Calculations on Ag2CoSnO4 [Pc] with PBE+U yield a lattice constant a of 5.773 Å, a lattice constant b of 5.871 Å, a lattice constant c of 9.352 Å and a cell angle beta (conventional cell) of 128.0 °.

With PBE, we obtain for LaInSb [I41md] (at 1 GPa) a lattice constant a of 4.322 Å, a lattice constant c of 19.87 Å, a ρ$_{calc}$ of 6.721 g/cm³, a mean nearest-neighbour (NN) spacing of 3.042 Å, a shortest In–neighbor distance in the first coordination shell of 2.906 Å and a maximum first-shell In–neighbour separation r$_{max}$ of 3.023 Å.

With PBEsol, we obtain for WBi$_{2}$O$_{6}$ [Aea2] a lattice constant a of 5.468 Å, a lattice constant b of 16.55 Å, a lattice constant c of 5.471 Å, a ρ$_{calc}$ of 9.363 g/cm³ and a mean nearest-neighbour (NN) spacing of 2.001 Å. In experiments on WBi2O6 (Aea2), a = 5.461 Å (nanostructure, powder XRD, on the paper's own axes). In experiments on WBi2O6 (Pca21), the density is 9.5 g/cm³.

With PBEsol, we obtain for chalcopyrite BeSiN$_{2}$ [I-42d] a lattice constant a of 4.051 Å, a lattice constant c of 8.130 Å, a ρ$_{calc}$ of 3.241 g/cm³, a mean nearest-neighbour (NN) spacing of 1.752 Å, a shortest Be–neighbor distance in the first coordination shell of 1.765 Å and a maximum first-shell Be–neighbour separation r$_{max}$ of 1.765 Å. In experiments on BeSiN2 (wurtzite, P63mc), the density is 3.24 g/cm³ (X-ray density).